Calculations on Mg4ScAg (space group P4/mmm) with DFT-PBEsol yield a wavenumber of the lowest-lying optical phonon at the Brillouin zone centre (negative if imaginary) of 82.31 1/cm.

With DFT-PBEsol, we obtain for Y3Rh2Ag (space group P4/mmm) (-0.75% biaxial strain in the (001) plane) a wavenumber of the lowest-lying optical phonon at the Brillouin zone centre (negative if imaginary) of 61.75 1/cm.

With DFT-HSE06, we obtain for CrFe4Pd (space group F-43m) a wavenumber of the lowest-lying optical phonon at the Brillouin zone centre (negative if imaginary) of -254.4 1/cm.

With DFT-PBEsol, we obtain for MnRh (space group Pm-3m) (+1.6% biaxial strain in the (110) plane) a wavenumber of the lowest-lying optical phonon at the Brillouin zone centre (negative if imaginary) of 209.6 1/cm.

Calculations on monoclinic tungsten diphosphide (-3% [100] uniaxial strain) with DFT-PBEsol yield a wavenumber of the lowest-lying optical phonon at the Brillouin zone centre (negative if imaginary) of 134.6 1/cm.

In the lab, GaSe (P-6m2) shows a thermal conductivity of 2 W/(m K) (single crystal, along c, 300 K, read from curves of Guseinov & Rasulov 1966) and a thermal conductivity of 16.2 W/(m K) (single crystal, in the basal plane, 300 K, read from curves of Guseinov & Rasulov 1966). With PET-OMat-S+D3(BJ) (machine-learned potential), we obtain for β-GaSe (space group P63/mmc) a wavenumber of the lowest-lying optical phonon at the Brillouin zone centre (negative if imaginary) of 21.47 1/cm, an average lattice thermal conductivity at room temperature of 11.73 W/m·K, a κ_L perpendicular to c at room temperature of 16.91 W/m·K, a lattice thermal conductivity κ_L along c at room temperature of 1.379 W/m·K and an isotropic average of the lattice thermal conductivity tensor at room temperature in the absence of isotopic disorder of 12.22 W/m·K.

With DFT-r2SCAN, we obtain for Ba2Y2LiAg3 (space group I4mm) (-1.5% uniaxial strain along [001], other dimensions held) a wavenumber of the lowest-lying optical phonon at the Brillouin zone centre (negative if imaginary) of 46.61 1/cm.

Calculations on BaNiO2 (space group Cmcm) (+3.6% shear deformation between [001] and [010]) with DFT-r2SCAN yield a wavenumber of the lowest-lying optical phonon at the Brillouin zone centre (negative if imaginary) of 38.33 1/cm.

With DFT-HSE06, we obtain for Sc2IrCu (space group Fm-3m) ((110) biaxial strain, ε = +0.8%) a wavenumber of the lowest-lying optical phonon at the Brillouin zone centre (negative if imaginary) of 101.0 1/cm.

With DFT-r2SCAN, we obtain for Be2CdZnSe4 (space group Amm2) a wavenumber of the lowest-lying optical phonon at the Brillouin zone centre (negative if imaginary) of 50.57 1/cm, a mean electronic dielectric constant ε_∞ of 6.049 and a mean long-wavelength refractive index of 2.459.

With DFT-PBEsol, we obtain for Na2SrGeBr6 (space group R3) a wavenumber of the lowest-lying optical phonon at the Brillouin zone centre (negative if imaginary) of 45.04 1/cm, a mean electronic dielectric constant ε_∞ of 3.740, a mean long-wavelength refractive index of 1.934 and a double refraction (n_e − n_o) of 0.010.

Calculations on AlBP2 (space group Pmn2_1) (+0.75% [100] uniaxial strain) with DFT-r2SCAN yield a wavenumber of the lowest-lying optical phonon at the Brillouin zone centre (negative if imaginary) of 112.4 1/cm, an average lattice thermal conductivity at room temperature of 66.01 W/m·K and an isotropic average of the lattice thermal conductivity tensor at room temperature in the absence of isotopic disorder of 66.85 W/m·K.

With DFT-r2SCAN, we obtain for BaGeS2 (space group Pm) a wavenumber of the lowest-lying optical phonon at the Brillouin zone centre (negative if imaginary) of 87.65 1/cm.

With GAM, we obtain for CsO (space group Cmce) a wavenumber of the lowest-lying optical phonon at the Brillouin zone centre (negative if imaginary) of 32.19 1/cm, a mean electronic dielectric constant ε_∞ of 3.234 and a mean long-wavelength refractive index of 1.798.

With DFT-r2SCAN, we obtain for GaAl4Sb5 (space group Cm) a wavenumber of the lowest-lying optical phonon at the Brillouin zone centre (negative if imaginary) of 58.17 1/cm, a mean electronic dielectric constant ε_∞ of 11.02 and a mean long-wavelength refractive index of 3.320.

With rVV10, we obtain for PSF3 (thiophosphoryl fluoride) (space group Pmn2_1) (at a pressure of 1 GPa) a wavenumber of the lowest-lying optical phonon at the Brillouin zone centre (negative if imaginary) of 47.96 1/cm.

With DFT-HSE06, we obtain for PoO2 (polonium dioxide) (space group Fm-3m) ((001) biaxial strain, ε = +1%) a wavenumber of the lowest-lying optical phonon at the Brillouin zone centre (negative if imaginary) of -77.25 1/cm.

Calculations on Na5Ge2 (space group R-3m) with DFT-PBEsol yield a wavenumber of the lowest-lying optical phonon at the Brillouin zone centre (negative if imaginary) of 55.57 1/cm.

With DFT-r2SCAN, we obtain for CsBaHgSb (space group F-43m) a wavenumber of the lowest-lying optical phonon at the Brillouin zone centre (negative if imaginary) of 38.18 1/cm.

Calculations on MoP (molybdenum phosphide) (space group Pnma) with DFT-PBEsol yield a wavenumber of the lowest-lying optical phonon at the Brillouin zone centre (negative if imaginary) of 162.4 1/cm.

With MACE-MPA-0 (machine-learned potential), we obtain for Al2In2GaN5 (space group R-3m) a wavenumber of the lowest-lying optical phonon at the Brillouin zone centre (negative if imaginary) of 69.50 1/cm.

Calculations on wurtzite CdTe (space group P63mc) with Stillinger-Weber (force field) yield a wavenumber of the lowest-lying optical phonon at the Brillouin zone centre (negative if imaginary) of 47.66 1/cm.

With DFT-HSE06, we obtain for BaAgSeF (space group P4/nmm) (+1% [100] uniaxial strain) a wavenumber of the lowest-lying optical phonon at the Brillouin zone centre (negative if imaginary) of 49.03 1/cm.

Calculations on NbCd3 (space group Pm-3m) with MACE-MPA-0 (machine-learned potential) yield a wavenumber of the lowest-lying optical phonon at the Brillouin zone centre (negative if imaginary) of 111.9 1/cm.